- α-cristobalite silicon dioxide in P41212, (001) slab, 5.3 Å thick layer: HSE06@PBE theoretical Eg (direct) 5.146 eV [experimental value: bulk SiO2 (P42/mnm): optical gap 8.75 eV (single crystal, 290 K, optical absorption threshold)]